First-principles data

According to r2SCAN meta-GGA, the (001) surface of orthorhombic antiperovskite Ba₃OSi (11.1 Å thick) has a VBM depth below vacuum of 1.75 eV.

At the PET-MAD-S 1.6 (machine-learned potential) level, HfMoNb₂ (P4/mmm) shows a bulk modulus K of 132 GPa.

According to HSE06 hybrid DFT, Ba₂CuO₇Si₂ (P-42₁m) has a lattice parameter along the a axis of 8.316 Å, a c-axis length of 5.308 Å, a density ρ of 4.581 g cm⁻³, an average nearest-neighbor distance ⟨d_NN⟩ of 1.819 Å and an average bond length from Ba to its 8 closest atoms of 2.815 Å. Measurements on it find a = 8.284, c = 5.313 Å (diffraction).

At the r2SCAN meta-GGA level, a neutral cobalt monovacancy (V_Co) (site 3 of 3) in Co₇Pd (P-6m2) (supercell size: 24 atoms) shows an average outward movement of the atoms coordinating the defect site of -0.019 Å and a greatest distance moved by any host atom of 0.131 Å.

At the rSCAN level, the (001) surface of Ca₃N₃Ta (Cmcm) (12.7 Å thick) shows a conduction band minimum below the vacuum level of 2.88 eV.

According to DFT (PBEsol), AlBCo₄ (I422) has a volume per atom of 9.9 Å3/atom.

At the LAK level, the (0001) surface of Ag₂S₂Sr (P-3m1) (13.8 Å thick) shows a VBM depth below vacuum of 4.75 eV.

At the r2SCAN meta-GGA level, a neutral Mg vacancy in Mg2Si (Fm-3m) (48-atom cell) shows an average outward movement of the atoms coordinating the defect site of 0.106 Å and a greatest distance moved by any host atom of 0.187 Å.

At the HSE06 hybrid DFT level, a sulfur dopant on an arsenic site (S_As) (next to 1 Al and 3 Ga) in Al₅As₃GaSb₃ (P3m1) (1 out of 12) (remark: doubtful: the k-mesh, or the interpolation on it, may be too coarse) shows a net μ_spin per cell of 0.500 μ_B and a largest atomic spin magnetic moment of 0.036 μ_B.

According to BLYP, the (001) surface of MgHf2S4 (C2/m) (11.0 Å film) has an electron work function of 4.54 eV.

According to SevenNet-0 (machine-learned potential), MnSb₂ (Pa-3) (remark: without LO-TO splitting) has a highest phonon wavenumber at q = 0 (without LO–TO splitting) of 203 cm^-1.

At the DSH level, a phosphorus dopant on a nitrogen site (P_N) (3-fold site) in N₄Th₃ (R-3m) (6.25% P substitution) shows a computed widest band gap in the vicinity of the Fermi level of 2.435 eV and a computed electronic gap between occupied and empty levels of 2.435 eV. As measured, undoped N4Th3 (R-3m) has a band gap of 1.7 eV.

At the BEEF-vdW level, the (001) surface of S₂Se₂Y₃ (C2/m) (20.4 Å thick) (remark: doubtful: it includes the strain energy of another functional's geometry) shows a surface energy γ of 0.51 J/m2.

According to DFT-LDA, the (10-10) surface of AlTiSiN (P63mc) (9.8 Å film) (remark: doubtful: a label or description may not fit the structure that was computed) has an electron work function of 3.77 eV.

According to AM05, Cu₂Pd₇ (C2/m) has a volume per atom of 13.8 Å3/atom.

According to r2SCAN meta-GGA, Ni substituting for Au (next to 3 Au) in La2Au3Cu (Pmm2) (1 in 12) has a DOS near E_F (about ±0.4 eV) of 0.668 states/eV per atom.

According to r²SCAN+SOC, Hf2Zr5C3N4 (Cm) has a DOS near E_F (about ±0.4 eV) of 0.219 states/eV per atom.

According to r2SCAN meta-GGA, the (100) surface of BaSr2Zn4 (Immm) (4.4 Å film) has a surface energy γ of 0.57 J/m2.

According to r2SCAN meta-GGA, the (110) surface of VIrCoAl (F-43m) (8.3 Å film) (remark: doubtful) has a magnetization M of 0.11 μB per atom.

According to HSE06 hybrid DFT, the (001) surface of Cu₂InSn (Pmmn) (7.1 Å thick) has a computed energy band gap of 0.00 eV.

At the SOGGA level, La₅Se₄Tl (I4/m) shows an enthalpy of formation of -1.66 eV atom⁻¹.

According to rSCAN, PdSn₃Sr₂ (Fmmm) has a DOS near E_F (about ±0.4 eV) of 0.419 states/eV per atom.

At the HSE06 hybrid DFT level, a nitrogen dopant on an oxygen site (N_O) (next to 3 Ge) in GeO₄Ti (Pmmm) (12.5% N substitution) shows a computed widest band gap in the vicinity of the Fermi level of 2.643 eV, a computed electronic gap between occupied and empty levels of 2.643 eV, a net μ_spin per cell of 1 μ_B and a largest atomic spin magnetic moment of 0.737 μ_B.

At the HSE06 hybrid DFT level, an indium dopant on a zinc site (In_Zn) (8-fold site) in Ca₃Zn₄ (C2/m) (1 out of 20) shows a DOS near E_F (about ±0.4 eV) of 0.546 states/eV per atom.

At the PET-OMat-S (machine-learned potential) level, GaN₂PZr₄ (P-6m2) shows a volume per atom of 15.8 Å3/atom.

At the DFT (PBEsol) level, a neutral sodium monovacancy (V_Na) (site 2 of 2) in AgCl₆Na₂Sc (R3) (supercell size: 30 atoms) shows a net μ_spin per cell of 1 μ_B and a largest atomic spin magnetic moment of 0.228 μ_B.

According to DFT (PBEsol), the (11-20) surface of Al₂C₂CrV₃ (P3m1) (7.2 Å thick) has an average nearest-neighbor distance ⟨d_NN⟩ of 2.094 Å, a distance between the top and bottom atomic planes of the slab of 5.917 Å and a minimum atomic pair distance r_min of 1.844 Å.

According to r2SCAN meta-GGA, the neutral hydrogen interstitial (Hᵢ) in Ge₁₄SiSn (R3m) (48-atom supercell, elemental reference states) has a formation enthalpy of 1.57 eV.

At the DFT (PBEsol) level, a neutral oxygen monovacancy (V_O) in Br₂K₂ORb₂ (I4/mmm) (35-atom supercell, elemental reference states) shows a formation enthalpy of 4.32 eV.

At the DFT (PBEsol) level, the (10-10) surface of Ge₂In₃Mg₃Ni (P-62m) (6.3 Å thick) shows a DOS near E_F (about ±0.2 eV) of 0.479 states/eV per atom.

According to r2SCAN meta-GGA, the (10-10) surface of AlMn₂O₆ (P-31m) (16.3 Å thick) has a magnetization M of 0.56 μB per atom.

According to DFT (PBEsol), F substituting for O (site 14 of 15) in Ti8O15 (P-1) (1 in 30) has a DOS near E_F (about ±0.4 eV) of 0.532 states/eV per atom, a spin polarization P close to the Fermi level of 10.98 %, a net μ_spin per cell of 1.566 μ_B and a largest atomic spin magnetic moment of 0.203 μ_B.